Calculated properties

crystal & space group & case & lab value & method & remark & E_vac − E_VBM [eV] \\
\hline
R8 Si (112̄0) & R3̄ & H-capped slab of thickness 16.5 Å & - & HSE & - & 4.7 \\
rhombohedral BiSbSe₃ & R3m & two-dimensional (2D) nanosheet, 1 layer thick & - & PBE+D3(BJ) & doubtful & 5.6 \\
2H-SiC & P63mc & (10-10) surface, 10.7 Å film, hydrogen-capped & - & PBE+D3 & - & 5.0 \\
SeTeW & - & P incorporated on the Se sublattice (P_Se) in a sheet, substitution level 1/12 & - & GGA-PBE & doubtful & 5.1 \\
orthorhombic GeS & Pnma & sheet, 1 layer & GeS (orthorhombic layered, Pnma): ionisation energy 5.74 eV (XPS) & DFT-LDA & - & 5.2 \\
HfGeO4 & Cmmm & (100) surface, 6.6 Å film & - & optB88-vdW & - & 8.2 \\
trigonal CdTe₂Zn (112̄0) & P3m1 & 6.6 Å thick & - & HSE06@PBE & - & 5.9 \\
monoclinic MoSe₂Te₂W & Pm & two-dimensional (2D) nanosheet, 3L & - & DFT-LDA & doubtful & 5.1 \\